First-principles data

Within DFT (r2SCAN), MnNb2Te6 [C2/m] (remark: the magnetic order is undecided) is found to have a maximum local magnetic moment of 3.54 μ_B, a saturation magnetization of 0.00 T, an absolute value of the spin polarization at EF of 0.00 % and a ferromagnetic stabilization energy relative to the lowest competing magnetic order of -1 meV per magnetic atom.
In₂Ni₃Se₂ [R-3m] was studied in DFT (r2SCAN) (remark: the magnetic order is undecided), where its maximum local magnetic moment equals 0.08 μ_B, its saturation magnetization equals 0.02 T, its absolute value of the spin polarization at EF equals 20 % and its ferromagnetic stabilization energy relative to the lowest competing magnetic order equals 0.0 meV per magnetic atom.
Ca3CdFe12Ti16O48 [R3] was studied in r2SCAN+U (remark: the magnetic order is undecided), where its maximum local magnetic moment equals 3.43 μ_B, its saturation magnetization equals 0.67 T and its ferromagnetic stabilization energy relative to the lowest competing magnetic order equals 0.0 meV per magnetic atom.
W₂MnLiO₈ [C2/c] was studied in r2SCAN+U, where its maximum local magnetic moment equals 3.37 μ_B, its saturation magnetization equals 0.36 T and its ferromagnetic stabilization energy relative to the lowest competing magnetic order equals 2 meV per magnetic atom.
Ba2ZnReO6 [Fm-3m] was studied in DFT (r2SCAN), where its maximum local magnetic moment equals 0.45 μ_B, its saturation magnetization equals 0.09 T and its ferromagnetic stabilization energy relative to the lowest competing magnetic order equals 13 meV per magnetic atom. In experiments on Ba2ZnReO6 (Fm-3m), the net moment is 0.024 μB/atom (roughly, the net moment of a canted ferromagnet, at 2 K, by SQUID magnetometry, on a polycrystal).
Al₄Ir₂Mn [R-3m] was studied in DFT (r2SCAN), where its maximum local magnetic moment equals 3.51 μ_B, its saturation magnetization equals 0.37 T, its absolute value of the spin polarization at EF equals 29 % and its ferromagnetic stabilization energy relative to the lowest competing magnetic order equals 10 meV per magnetic atom.
Al₂Pr₂Ge [Cmcm] was studied in DFT (r2SCAN) (remark: 4f moments left out; the magnetic order is undecided), where its maximum local magnetic moment equals 0.17 μ_B, its saturation magnetization equals 0.05 T, its absolute value of the spin polarization at EF equals 9 % and its ferromagnetic stabilization energy relative to the lowest competing magnetic order equals 3 meV per magnetic atom.
Within r2SCAN+rVV10, OsBi₂₄As₇S₄₈ [P1] is found to have a maximum local magnetic moment of 0.81 μ_B and a saturation magnetization of 0.02 T.
MnLu₄S₇ [C2/m] was studied in DFT (r2SCAN), where its maximum local magnetic moment equals 4.33 μ_B, its saturation magnetization equals 0.00 T and its ferromagnetic stabilization energy relative to the lowest competing magnetic order equals -12 meV per magnetic atom.
Ru₂P [Pnma] was studied in DFT (r2SCAN), where its maximum local magnetic moment equals 0.70 μ_B, its saturation magnetization equals 0.28 T, its absolute value of the spin polarization at EF equals 36 % and its ferromagnetic stabilization energy relative to the lowest competing magnetic order equals 5.9 meV per magnetic atom.
Within DFT (r2SCAN), AlFePa [P-62m] is found to have a maximum local magnetic moment of 1.75 μ_B, a saturation magnetization of 0.10 T, an absolute value of the spin polarization at EF of 1 % and a ferromagnetic stabilization energy relative to the lowest competing magnetic order of 19 meV per magnetic atom.
Within DFT (r2SCAN), alpha-MnAs [P6₃/mmc] is found to have a maximum local magnetic moment of 3.74 μ_B, a saturation magnetization of 1.23 T, an absolute value of the spin polarization at EF of 8 % and a ferromagnetic stabilization energy relative to the lowest competing magnetic order of 75 meV per magnetic atom. Measurements on it find an ordered moment of 2.7 μB (powder, for Mn, 293 K, form factor extrapolated to H = 0, neutron diffraction) and a saturation magnetisation of 0.842 T (hexagonal).
SnCu₅Sc₁₂ [Immm] was studied in DFT (r2SCAN) (remark: the magnetic order is undecided), where its maximum local magnetic moment equals 0.06 μ_B, its saturation magnetization equals 0.02 T, its absolute value of the spin polarization at EF equals 4 % and its ferromagnetic stabilization energy relative to the lowest competing magnetic order equals 3 meV per magnetic atom.
Within DFT (r2SCAN), USc2Ni9 [R-3m] is found to have a maximum local magnetic moment of 1.90 μ_B, a saturation magnetization of 0.06 T, an absolute value of the spin polarization at EF of 49 % and a ferromagnetic stabilization energy relative to the lowest competing magnetic order of 48 meV per magnetic atom.
Within DFT (r2SCAN), SnNi₆Sc₁₂ [Im-3] (remark: the magnetic order is undecided) is found to have a maximum local magnetic moment of 0.04 μ_B, a saturation magnetization of 0.05 T, an absolute value of the spin polarization at EF of 32 % and a ferromagnetic stabilization energy relative to the lowest competing magnetic order of 1 meV per magnetic atom.
Within r2SCAN+U, MgNi4O8 [R-3m] is found to have a maximum local magnetic moment of 1.70 μ_B, a saturation magnetization of 0.00 T and a ferromagnetic stabilization energy relative to the lowest competing magnetic order of -5 meV per magnetic atom.